Calculated properties

We ran DFT (PBE) on PtKRbI6 in F-43m (+1.5% axial strain in the [111] direction) (remark: doubtful: the gap is so narrow that the bands may be inverted) and found that its CBM effective mass is 0.30 m_e.
When cubic barium zirconium oxide in Pm-3m ((110) in-plane biaxial strain of -1.2%) is calculated with PET-MAD-S 1.6+D3(BJ) (machine-learned potential), the softest optical mode frequency at q = 0 (negative if unstable) is 105.6 1/cm.
We ran rSCAN on a sheet of ZrTiSe4 (+2% biaxial strain in its plane) (remark: doubtful: the gap is so narrow that the bands may be crossed or inverted) and found that its computed smallest direct gap is 0.162 eV.
We ran DFT (PBE) on ZrHfSr2O6 in C2/m (remark: doubtful: it includes the strain energy of another functional's geometry) and found that its ΔEf is -3.31 eV/atom.
When PdCoSi2 in P4mm is calculated with PET-OMat-S (machine-learned potential), the atomic volume is 12.9 Å³ per atom.
When TiZr2Mo2N5 in R-3m is calculated with MACE-MPA-0 (machine-learned potential), the Hill shear modulus is 90.87 GPa, the Hill-averaged Young's modulus is 242.6 GPa, the C11 is 345.7 GPa, the C12 is 174.4 GPa, the C13 is 208.4 GPa and the C33 is 328.7 GPa.
When Al2CS in R3m (+2% axial strain in the [11-20] direction) is calculated with DFT (PBE), the atomic volume is 16.1 Å³ per atom.
We ran DFT (PBEsol) on AlGaSe3 in R-3 and found that its softest optical mode frequency at q = 0 (negative if unstable) is 62.82 1/cm.
In the lab, PdS (P42/m) shows a formation enthalpy of -75 kJ/mol (298 K, thermochemical tables). When palladium monosulfide in Fm-3m is calculated with DFT (PBE), the ΔEf is -0.15 eV/atom.
When zirconium(IV) telluride in P6_3/mmc is calculated with DFT-LDA, the electronic density of states at the Fermi level N(EF) is 0.334 states/eV per atom, the ΔE vs. 1T structure is 130.0 meV/atom, the Hill shear modulus is 11.05 GPa, the Hill-averaged Young's modulus is 30.01 GPa and the νH is 0.358.
We ran DFT (PBE) on ZnBeS2 in P3m1 and found that its softest optical mode frequency at q = 0 (negative if unstable) is 110.4 1/cm and its ε∞ (isotropic average) is 5.538.
Experiment gives unstrained ZnTe (cubic, F-43m) an electronic permittivity of 7.3 (300 K). When ZnTe in F-43m (-4.5% uniaxial strain along [110]) is calculated with r2SCAN meta-GGA, the softest optical mode frequency at q = 0 (negative if unstable) is 178.5 1/cm and the ε∞ (isotropic average) is 7.881.
When Ti3Cu2Al in Pmmn (+1.6% uniaxial strain along [010]) is calculated with r2SCAN meta-GGA, the DOS near EF (about ±0.4 eV) is 0.523 states/eV per atom.
When a 2D slab of ordered GaSe0.5S0.5 is calculated with DFT (PBEsol) (remark: doubtful), the ionisation energy is 6.22 eV.
We ran DFT (PBE) on a 2D slab of nickelous chloride and found that its ΔEf is -0.71 eV/atom.
We ran PET-OMAD-S (machine-learned potential) on CdTl2SnSb4 in Cm and found that its atomic volume is 35.4 Å³ per atom.
When ordered Mg0.75Zn0.25O in I4/mmm is calculated with SevenNet-l3i5 (machine-learned potential), the energy relative to the P4/mmm ordering is -2.157 meV/atom.
When In4P3N in P-43m is calculated with PET-OMAD-S (machine-learned potential), the ΔEf is -0.07 eV/atom.
We ran DFT (PBEsol) on a 2D slab of SbVSe4 (uniaxially strained in-plane by +1.6%, normal to a shortest lattice vector, remaining dimensions unchanged) and found that its mean nearest-neighbour (NN) spacing is 2.523 Å, its height difference Δz between the highest and lowest atoms is 3.057 Å, its distance from antimony to the closest atom in its first coordination shell is 2.744 Å and its d_max from Sb to its first coordination shell is 2.747 Å.
When LaAlGe (I41md) is measured, the Debye temperature is 436 K (LaPtSi-type tetragonal, calorimetric, heat capacity). We ran SevenNet-l3i5 (machine-learned potential) on lanthanum aluminum germanide in I4_1md and found that its C44 is 36.42 GPa, its νH is 0.305, its longitudinal sound velocity vl (polycrystalline) is 4.686 km s⁻¹, its transverse sound velocity vt of the polycrystalline aggregate is 2.481 km s⁻¹ and its Debye temperature from elastic wave velocities is 287.6 K.
When GeHgSTe in P4/mmm is calculated with PET-MAD-S 1.6 (machine-learned potential) (remark: without LO-TO splitting), the highest optical phonon frequency at Γ is 159 1/cm.
When zinc germanium dinitride in P-6m2 is calculated with PET-OMAD-S (machine-learned potential), the Hill shear modulus is 61.86 GPa, the Hill-averaged Young's modulus is 165.5 GPa, the C11 is 228.2 GPa, the C12 is 166.4 GPa, the C13 is 118.2 GPa and the C33 is 272.0 GPa.
When GaPbMn6C2 in P4/mmm is calculated with WC, the DOS near EF (about ±0.2 eV) is 0.861 states/eV per atom, the spin polarisation in the vicinity of the Fermi level is -25.81 % and the maximum local spin moment is 2.565 μ_B.
When AuIrMn3Mo3 in Pm is calculated with DFT (PBE), the ΔEf is 0.09 eV/atom.